Computed values

| Compound | Symmetry | System | Theory | Remark | Result | measured |
|---|---|---|---|---|---|---|
| In2NbO3 | P21 | - | r²SCAN | - | volume 16.4 Å³/atom | - |
| CuIn2GeO6 | Pbcm | - | r²SCAN | - | largest atomic moment 0.66 μB; magnetisation 0.00 T; lead of parallel spins over the best other order -8 meV per magnetic atom | - |
| Y2FeRuC2 | Pmmm | - | r²SCAN | - | bulk modulus 131 GPa | - |
| Bi2Ge3Te6 | R3m | - | optB86b-vdW | - | magnetic moment 0.00 μB/atom | - |
| Fe3In2GaO9 | P63/mcm | - | r²SCAN+U, by a search for non-collinear orders | - | net moment with spins free to turn 0.00 μB per formula unit | - |
| SrZrO3 (SZO) | P21/c | - | r²SCAN | - | energy above competing phases 123 meV/atom | - |
| Ho2(SO4)3 | Pbcn | - | r²SCAN+rVV10 | 4f moments left out | magnetic moment 0.00 μB/atom | - |
| Ge3MoN4 | R3m | - | r²SCAN | - | magnetic moment 0.00 μB/atom | - |
| Sc4Ni2In3Si | P2/m | - | r²SCAN | - | formation energy -0.63 eV/atom | - |
| Sr2Zn2(SO4)3S | P-1 | no spin | r²SCAN | - | volume 13.8 Å³/atom | - |
| ZrC2N4 | C2/c | - | r²SCAN+rVV10 | - | computed band gap 1.65 eV | - |
| CaMn2Ge2H | P4/mmm | - | r²SCAN | - | bulk modulus 71 GPa | - |
| K3Cu5Te4 | P-3m1 | - | optB86b-vdW | - | magnetic moment 0.00 μB/atom | - |
| Ba3GaTiN4 | P1 | - | r²SCAN | - | density 5.57 g/cm³; energy above competing phases 11 meV/atom; cohesive energy 4.71 eV/atom | - |
| eta-Mn3N2 | I4/mmm | (110) surface | r²SCAN | - | work function 3.54 eV | - |
| ScSbN | P21/m | - | r²SCAN+rVV10 | - | formation energy -1.45 eV/atom | - |
| MnRhB | Pnma | (101) surface plane | r²SCAN | - | surface energy 1.94 J/m2 | - |
| CaMgBe4P4 | I-4m2 | - | r²SCAN | - | magnetic moment 0.00 μB/atom | - |
| Ga3AlO6 | P-1 | - | HSE06 | - | computed band gap 4.63 eV | Al0.5Ga1.5O3 (alloy, monoclinic beta, C2/m): band gap 5.15 eV (film, XPS energy loss onset) |
| LaCo2Cu3 | Cmmm | - | r²SCAN | - | lead of parallel spins over the best other order -43 meV per magnetic atom | - |
| anatase-type zirconium dioxide | I41/amd | - | HSE06 | - | computed least direct gap 5.78 eV; computed band gap with spin-orbit coupling 5.55 eV | ZrO2 (monoclinic, P21/c): smallest direct gap 5.3 eV (electron energy loss spectroscopy), band gap 5.83 eV (direct) |
| In2C | P-3 | - | r²SCAN | - | volume 21.3 Å³/atom | - |
| Mo2O5 (molybdenum(V) oxide) | C2/c | - | the learned potential PET-MAD, at its own relaxed structure and not DFT's | - | volume in a learned potential, at its own relaxed structure 11.44 Å³ per atom; formation energy in a learned potential, at its own relaxed structures -2.082 eV per atom; energy above rivals in a learned potential, at its own relaxed structures 21 meV per atom | - |
| K3OsNb2O6(BO3)2 | Ima2 | - | HSE06 | - | computed band gap 2.04 eV | - |